Calculated properties

r2SCAN predicts that monoclinic C$_2$NbTa (010) (space group C2/m, monoclinic) (4.7 Å thick layer) has an average nearest-neighbor distance of 2.168 Å, a z$_{max}$ − z$_{min}$ of the slab's atomic positions of 3.221 Å and a shortest interatomic contact of 2.094 Å.

PBEsol gives monoclinic CrFe$_4$ (100) (space group C2/m, monoclinic) (17.2 Å thick layer) an average nearest-neighbor distance of 2.377 Å, a z$_{max}$ − z$_{min}$ of the slab's atomic positions of 15.82 Å and a shortest interatomic contact of 2.279 Å.

PBEsol predicts that orthorhombic AgF$_2$Li (100) (space group Pmn2$_1$, orthorhombic) (6.3 Å thick layer) has an E$_{vac}$ − E$_{VBM}$ of 6.34 eV.

HSE06@PBE gives the (110) surface of GaPO4 (space group C2221) (14.5 Å film) an E$_{vac}$ − E$_{VBM}$ of 9.85 eV.

PBE predicts that a Ru atom occupying a Fe lattice site (RuFe) in orthorhombic B$_2$Co$_3$Fe (space group Fmm2, orthorhombic) (site fraction 1/6) has a substitution energy of 0.64 eV.

PBE gives a neutral native P interstitial (P$_\text{i}$) in monoclinic Al$_3$As$_3$InP (space group Pm, monoclinic) (32-atom supercell) a max. atomic spin moment m$_s$ of 0.231 μB.

PBE gives a neutral Te-on-In antisite defect (TeIn) in trigonal Ga$_3$InSe$_3$Te (space group P3m1, trigonal) ((0001) biaxial strain ε = -0.75% (indexed on the ordered crystal's axes), 32 atoms per cell) (remark: doubtful: the moment doesn't fit the electron count, so bands are partly filled on this k-mesh) a total magnetization of the cell of 0.777 μB and a max. atomic spin moment m$_s$ of 0.153 μB.

WC predicts that monoclinic GeN$_2$OSi (010) (space group Cm, monoclinic) (8.9 Å thick layer) has a calculated VBM–CBM gap of 1.96 eV.

PBE+D3(BJ) gives a two-dimensional structure of monoclinic S$_4$Se$_2$Sn$_2$Ti (space group Cm, monoclinic) (1-layer-thick film) (remark: doubtful: the gap is so narrow that the bands may be inverted) an electron effective mass m* of 0.79 m_0.

rSCAN gives Al substituting for Si (site 3 of 6) in SiGe (space group P1) (1 in 12) (remark: doubtful: it includes the strain energy of another functional's geometry) a substitution energy of 0.60 eV.

PBEsol predicts that fcc Pd has a lattice constant a of 3.875 Å, a mass per unit volume of 12.15 g/cm3, an average nearest-neighbor distance of 2.740 Å and a mean Pd–neighbor distance (12 nearest neighbors) of 2.740 Å. When it is measured, a = 3.891 Å and the density is 12 g/cm³ (cubic, 293 K).

MS2 predicts that ScCu2InO4 (space group C2/m) (remark: doubtful: it includes the strain energy of another functional's geometry) has a formation enthalpy of -1.84 eV atom⁻¹.

PBE gives a neutral Y-on-Ta antisite defect (YTa) (site 1 of 2) in monoclinic LaO$_8$Ta$_2$Y (space group P2, monoclinic) (24-atom supercell) a total magnetization of the cell of 1.954 μB and a max. atomic spin moment m$_s$ of 0.346 μB.

PET-OMat-S (machine-learned potential) predicts that O3-NaO$_2$Sc has a cell volume per atom of 12.0 Å³/atom. When it is measured, the volume is 11.77 Å³/atom (diffraction).

PBEsol gives L10 AuPd (110) (12.0 Å thick layer) a γ$_{surf}$ of 1.62 J m-2.

PBE predicts that tetragonal In$_2$Te$_4$Zn (space group I$\bar{4}$, tetragonal) (remark: doubtful) has a static relative permittivity of 13.5.